DFT results

- Ac2HAsO2 (Cm): DFT-LDA calculated smallest direct band-gap energy E$_g$,dir 0.94 eV
- CsLiBe2O3 (Cm): HSE calculated smallest direct band-gap energy E$_g$,dir 4.63 eV
- AgBi$_2$Br$_3$O$_2$ (I4/mmm): r²SCANh calculated smallest direct band-gap energy E$_g$,dir 2.58 eV, mass per unit volume 7.27 g/cc
- MnO$_{13}$Te$_6$ (R-3): r²SCAN+U calculated smallest direct band-gap energy E$_g$,dir 2.71 eV
- AlKNi$_2$O$_6$ (Cmcm): HSE calculated smallest direct band-gap energy E$_g$,dir 3.43 eV
- Rb3HfF7 (P4/mbm): r²SCAN calculated smallest direct band-gap energy E$_g$,dir 5.91 eV
- NpGeO4 (I41/amd): GGA-PBE calculated smallest direct band-gap energy E$_g$,dir 0.24 eV
- AlOF (P-3): HSE06+D3 calculated smallest direct band-gap energy E$_g$,dir 8.63 eV, mass per unit volume 3.56 g/cc, E$_{hull}$ (compound itself excluded from the hull) 78 meV/atom
- BaBe$_4$O$_5$ (C2): r²SCANh calculated smallest direct band-gap energy E$_g$,dir 5.79 eV, mass per unit volume 4.20 g/cc, E$_{hull}$ (compound itself excluded from the hull) 26 meV/atom
- CaO$_4$Se (I4$_1$/a): HSE calculated smallest direct band-gap energy E$_g$,dir 5.96 eV, mass per unit volume 4.05 g/cc, E$_{hull}$ (compound itself excluded from the hull) 13 meV/atom; vs measured: density = 3.93 g/cm³ (tetragonal)
- CoO$_2$Rb (Pbca): r²SCAN+U calculated smallest direct band-gap energy E$_g$,dir 1.82 eV
- Cu$_3$O$_4$Rb (P4/mmm): HSE calculated smallest direct band-gap energy E$_g$,dir 2.93 eV
- HoK$_3$S$_3$ (C2/m): HSE (remark: 4f levels left out) calculated smallest direct band-gap energy E$_g$,dir 3.57 eV
- MgO$_{10}$P$_2$Ti$_2$ (P2$_1$/c): r²SCAN calculated smallest direct band-gap energy E$_g$,dir 3.80 eV; vs measured: band gap = 3.37 eV (powder, diffuse reflectance)
- As$_2$S$_4$Sr (P1): HSE calculated smallest direct band-gap energy E$_g$,dir 2.94 eV
- Br$_6$TaTl (F-43m): HSE calculated smallest direct band-gap energy E$_g$,dir 2.62 eV
- Li4SnS3 (R-3m): r²SCAN calculated smallest direct band-gap energy E$_g$,dir 2.13 eV
- Cs2AgBi (Cmcm): HSE calculated smallest direct band-gap energy E$_g$,dir 1.45 eV
- Ag$_3$CsS$_2$ (P-3m1): HSE calculated smallest direct band-gap energy E$_g$,dir 3.26 eV
- GeRb$_2$S$_3$ (C2/m): HSE calculated smallest direct band-gap energy E$_g$,dir 3.48 eV
- NaS$_2$Sc (R-3m): GGA-PBE calculated smallest direct band-gap energy E$_g$,dir 2.44 eV
- Cs$_2$MnO$_2$ (I4/mmm): HSE calculated smallest direct band-gap energy E$_g$,dir 2.11 eV, mass per unit volume 4.19 g/cc
- CuF$_5$Fe (P-1): r²SCAN+U calculated smallest direct band-gap energy E$_g$,dir 2.27 eV
- MnO$_4$Ru (I4$_1$md): HSE calculated smallest direct band-gap energy E$_g$,dir 1.41 eV, mass per unit volume 6.23 g/cc